Computed values

formula  space group  case  theory  remark  result  measured
ordered ZnS0.5Te0.5  R3m  biaxially strained by +1.5% in the (0001) plane  PBEsol on HSE06 bands + SOC  -  one-third of the trace of the electron mobility tensor at 300 K 443.8 cm²/(V s); electron mobility (strain-plane average, 300 K) 431.2 cm²/(V s); 300 K electron mobility, perpendicular to the plane of strain 468.9 cm²/(V s); directionally averaged hole mobility at 300 K 166.5 cm²/(V s); mean μp within the strained plane at T = 300 K 230.3 cm²/(V s); μh (300 K, perpendicular to the strained plane) 38.86 cm²/(V s)  -
ordered AlP0.5As0.5  P3m1  -  PBEsol on HSE06 bands + SOC  -  one-third of the trace of the electron mobility tensor at 300 K 213.8 cm²/(V s); μn (⊥ c, T = 300 K) 269.6 cm²/(V s); electron mobility parallel to c at 300 K 102.0 cm²/(V s); electron mobility (strain-plane average, 300 K) 269.6 cm²/(V s); 300 K electron mobility, perpendicular to the plane of strain 102.0 cm²/(V s); directionally averaged hole mobility at 300 K 237.5 cm²/(V s)  -
ScYN2  P3m1  -  PBEsol on HSE06 bands + SOC  -  one-third of the trace of the electron mobility tensor at 300 K 75.20 cm²/(V s); μn (⊥ c, T = 300 K) 66.17 cm²/(V s); electron mobility parallel to c at 300 K 93.25 cm²/(V s); directionally averaged hole mobility at 300 K 113.8 cm²/(V s); mobility of holes parallel to the basal plane at T = 300 K 62.58 cm²/(V s); out-of-plane (c-axis) hole mobility at 300 K 216.1 cm²/(V s)  -
AlBP2  P3m1  -3% uniaxial strain along [1-100]  PBEsol on HSE06 bands + SOC  -  one-third of the trace of the electron mobility tensor at 300 K 828.4 cm²/(V s); μe along the stress axis at 300 K 425.7 cm²/(V s); mean transverse electron mobility (⊥ to the loading axis, 300 K) 1030 cm²/(V s); directionally averaged hole mobility at 300 K 443.0 cm²/(V s); μp (∥ stress, 300 K) 846.2 cm²/(V s); mean hole mobility transverse to the applied stress at 300 K 241.4 cm²/(V s)  -
B3 AlP  -  uniaxially strained by +1% along [111]  PBEsol on HSE06 bands + SOC  -  one-third of the trace of the electron mobility tensor at 300 K 505.9 cm²/(V s); μe along the stress axis at 300 K 547.1 cm²/(V s); mean transverse electron mobility (⊥ to the loading axis, 300 K) 485.3 cm²/(V s); directionally averaged hole mobility at 300 K 119.7 cm²/(V s); μp (∥ stress, 300 K) 48.38 cm²/(V s); mean hole mobility transverse to the applied stress at 300 K 155.3 cm²/(V s)  unstrained AlP (zincblende, F-43m): electron mobility = 80 cm²/(V s) (300 K, high-purity)
ZnTe  F-43m  +0.8% biaxial strain in the (001) plane  PBEsol on HSE06 bands + SOC  -  one-third of the trace of the electron mobility tensor at 300 K 1419 cm²/(V s); electron mobility (strain-plane average, 300 K) 1418 cm²/(V s); 300 K electron mobility, perpendicular to the plane of strain 1421 cm²/(V s); directionally averaged hole mobility at 300 K 177.3 cm²/(V s); mean μp within the strained plane at T = 300 K 164.4 cm²/(V s); μh (300 K, perpendicular to the strained plane) 203.0 cm²/(V s)  unstrained ZnTe (F-43m): hole mobility = 100 cm²/(V s) (298 K); unstrained ZnTe (zincblende, F-43m): electron mobility = 330 cm²/(V s)
AlB3N4  P-4m2  biaxially strained by -1.5% in the (100) plane  PBEsol on HSE06 bands + SOC  -  one-third of the trace of the electron mobility tensor at 300 K 387.8 cm²/(V s); electron mobility (strain-plane average, 300 K) 430.4 cm²/(V s); 300 K electron mobility, perpendicular to the plane of strain 302.6 cm²/(V s); directionally averaged hole mobility at 300 K 73.87 cm²/(V s); mean μp within the strained plane at T = 300 K 103.3 cm²/(V s); μh (300 K, perpendicular to the strained plane) 15.05 cm²/(V s)  -
ordered Ga0.5Al0.5P  P3m1  uniaxially strained by +1% along [0001]  PBEsol on HSE06 bands + SOC  -  one-third of the trace of the electron mobility tensor at 300 K 408.6 cm²/(V s); μe along the stress axis at 300 K 456.1 cm²/(V s); mean transverse electron mobility (⊥ to the loading axis, 300 K) 384.9 cm²/(V s); directionally averaged hole mobility at 300 K 169.6 cm²/(V s); μp (∥ stress, 300 K) 112.7 cm²/(V s); mean hole mobility transverse to the applied stress at 300 K 198.1 cm²/(V s)  -
zinc blende ZnO  -  -  PBEsol on HSE06 bands + SOC  -  one-third of the trace of the electron mobility tensor at 300 K 312.6 cm²/(V s); electron mobility (strain-plane average, 300 K) 312.6 cm²/(V s); 300 K electron mobility, perpendicular to the plane of strain 312.6 cm²/(V s)  ZnO (zincite, P63mc): electron mobility = 200 cm²/(V s) (lattice mobility)
ZnSiN2  R3m  -1.5% biaxial strain in the (0001) plane  PBEsol on HSE06 bands + SOC  -  one-third of the trace of the electron mobility tensor at 300 K 323.3 cm²/(V s); electron mobility (strain-plane average, 300 K) 363.8 cm²/(V s); 300 K electron mobility, perpendicular to the plane of strain 242.4 cm²/(V s); directionally averaged hole mobility at 300 K 49.56 cm²/(V s); mean μp within the strained plane at T = 300 K 69.04 cm²/(V s)  -
ordered Mg0.5Zn0.5O  P-6m2  uniaxially strained by -1% along [1-100]  PBEsol on HSE06 bands + SOC  -  one-third of the trace of the electron mobility tensor at 300 K 214.7 cm²/(V s); μe along the stress axis at 300 K 225.3 cm²/(V s); mean transverse electron mobility (⊥ to the loading axis, 300 K) 209.4 cm²/(V s)  -
ordered Sc0.5In0.5N  R-3m  -  PBEsol on HSE06 bands + SOC  doubtful  one-third of the trace of the electron mobility tensor at 300 K 111.8 cm²/(V s); μn (⊥ c, T = 300 K) 107.6 cm²/(V s); electron mobility parallel to c at 300 K 120.0 cm²/(V s); electron mobility (strain-plane average, 300 K) 113.8 cm²/(V s); 300 K electron mobility, perpendicular to the plane of strain 107.6 cm²/(V s); directionally averaged hole mobility at 300 K 143.1 cm²/(V s)  -
antifluorite Li2S  Fm-3m  -1.2% biaxial strain in the (111) plane  PBEsol on HSE06 bands + SOC  -  one-third of the trace of the electron mobility tensor at 300 K 143.1 cm²/(V s); electron mobility (strain-plane average, 300 K) 144.4 cm²/(V s); 300 K electron mobility, perpendicular to the plane of strain 140.4 cm²/(V s)  -
rutile GeO2  -  biaxially strained by +1% in the (001) plane  PBEsol on HSE06 bands + SOC  -  one-third of the trace of the electron mobility tensor at 300 K 366.4 cm²/(V s); electron mobility (strain-plane average, 300 K) 324.4 cm²/(V s); 300 K electron mobility, perpendicular to the plane of strain 450.5 cm²/(V s)  -
GaN  -  at 9 GPa  PBEsol on HSE06 bands + SOC  -  one-third of the trace of the electron mobility tensor at 300 K 1365 cm²/(V s); μn (⊥ c, T = 300 K) 1456 cm²/(V s); electron mobility parallel to c at 300 K 1183 cm²/(V s); directionally averaged hole mobility at 300 K 62.09 cm²/(V s); mobility of holes parallel to the basal plane at T = 300 K 69.29 cm²/(V s); out-of-plane (c-axis) hole mobility at 300 K 47.69 cm²/(V s)  GaN (P63mc) at ambient pressure: electron mobility = 1265 cm²/(V s) (295 K, Hall mobility), electron mobility = 1000 cm²/(V s) (bulk), hole mobility = 0.001 m²/(V s) (298 K, low field), hole mobility = 10 cm²/(V s); GaN (hexagonal, P63mc) at ambient pressure: hole mobility = 10 cm²/(V s) (300 K); GaN (wurtzite, P63mc) at ambient pressure: electron mobility = 1000 cm²/(V s) (300 K)
InBN2  P-4m2  biaxially strained by +1% in the (110) plane  PBEsol on HSE06 bands + SOC  -  one-third of the trace of the electron mobility tensor at 300 K 714.3 cm²/(V s); electron mobility (strain-plane average, 300 K) 706.8 cm²/(V s); 300 K electron mobility, perpendicular to the plane of strain 729.4 cm²/(V s); directionally averaged hole mobility at 300 K 117.0 cm²/(V s); mean μp within the strained plane at T = 300 K 89.08 cm²/(V s); μh (300 K, perpendicular to the strained plane) 172.9 cm²/(V s)  -